platinum by rSCAN → V/N 15 Å3/atom [experiment: volume = 15.09 Å³/atom (diffraction)]
WNbSe3Te (P3m1, #156) by PBE+D3(BJ) → DOS within ~0.2 eV of EF 0.680 states/eV per atom
Ruddlesden-Popper Sr2SnO4 (I4/mmm), +1% biaxial strain in the (100) plane by PET-OMAD-S (machine-learned potential) → V/N 15 Å3/atom
Nb2S5 (I4/mmm, #139) by LDA → enthalpy of formation -0.6 eV per atom
tin nitride (P31c, #159) by GGA-PBEsol → lattice parameter a 9.106 Å, lattice constant c 6.590 Å, mass per unit volume 5.785 g/cm3, mean NN distance 2.030 Å, min. Sn–1NN distance 2.025 Å, largest Sn–ligand distance in the first coordination shell 2.060 Å [experiment: Sn3N4 (γ, spinel, Fd-3m): density = 7.42 g/cm³]
Pb6S5Se (C2/m, #12), pressure: 8 GPa by GGA-PBEsol → largest Se–ligand distance in the first coordination shell 2.919 Å, volume change -10.18 %
manganese aluminum (Pm-3m, #221), same cell size and shape as MnPt by LDA → net magnetic moment μ 1.2 μ_B/atom
PdPt (P4/mmm), on the lattice of NiPt by GGA-PBEsol → DOS within ~0.2 eV of EF 1.339 states/eV per atom, average Fermi velocity 4.382 10⁵ m/s, VRH shear modulus G 130.7 GPa, VRH-averaged elastic modulus E 360.2 GPa, second-order elastic constant C11 633.9 GPa, second-order elastic constant C12 377.1 GPa
HfSmSi (I4/mmm, #139) by GGA-PBE → calculated band gap 0.0 eV
SnPbCa2F8 (P4mm, #99) by PBE+D3 (remark: doubtful: it includes the strain energy of another functional's geometry) → enthalpy of formation -3.0 eV per atom
TaNbCN (P4/mmm), +1.2% biaxial strain in the (100) plane by r²SCAN → V/N 11 Å3/atom
Ru2PtCuAl2 (P4mm) by SevenNet-0 (machine-learned potential) (remark: not the ground state) → VRH shear modulus G 37.90 GPa, VRH-averaged elastic modulus E 107.8 GPa, second-order elastic constant C11 248.0 GPa, second-order elastic constant C12 213.1 GPa, second-order elastic constant C13 218.4 GPa, second-order elastic constant C33 269.1 GPa
KLaSn2O6 (P4/mmm), -1.5% uniaxial strain along [001] by HSE06@PBE → calculated band gap 3.3 eV
Si3C2Ge (I-4m2, #119), (001) in-plane biaxial strain of -1.5% by LDA → DOS within ~0.2 eV of EF 0.209 states/eV per atom, avg. in-plane stress (+ = tension) -4.435 GPa
In3ScN4 (Pm-3m, #221), ε = +2.4% along [111], all other strain components zero by GGA-PBE → strain energy 7.056 meV/atom, uniaxial stress (tension positive) 7.619 GPa
In3Al2BN6 (P31m) by GGA-PBE → V/N 12 Å3/atom
RbSn2AsBr2 (P-6m2) by HSE03 (remark: doubtful: the step to a band edge, which was taken from another method's bands, may not hold here) → calculated band gap 0.0 eV
GeSi2N4 (Pm, #6), +1.5% strain applied along the [100] axis by HSE06@PBE → calculated minimum direct band gap 5.308 eV
InGa2As3 (Imm2) by MACE-MPA-0 (machine-learned potential) → lowest optical phonon frequency at Γ (imaginary shown as negative) 59.77 1/cm
ScInN2 (R-3m) by GGA-PBE (remark: doubtful) → electron effective mass 0.70 m_0
monoclinic hafnium oxide (P2_1/c, #14), (001) in-plane biaxial strain of -1.2% by r²SCAN → lattice parameter a 5.032 Å, lattice constant b 5.097 Å, lattice constant c 5.326 Å, mass per unit volume 10.36 g/cm3, mean NN distance 2.047 Å, min. Hf–1NN distance 2.013 Å [experiment: HfO2 (P21/c): a = 5.117, b = 5.175, c = 5.291 Å (on the paper's own axes); unstrained HfO2 (monoclinic, P21/c): density = 10.3 g/cm³ (powder)]
Ti2LaKO6 (P4/mmm, #123), (100) in-plane biaxial strain of -1.5% by GGA-PBE → electron effective mass 0.56 m_0
TaSbS5 (P2/m) by GGA-PBE (remark: doubtful: it includes the strain energy of another functional's geometry) → enthalpy of formation -0.2 eV per atom
SnHfPb2O6 (Pmm2, #25), (010) in-plane biaxial strain of -2% by r²SCAN → V/N 14 Å3/atom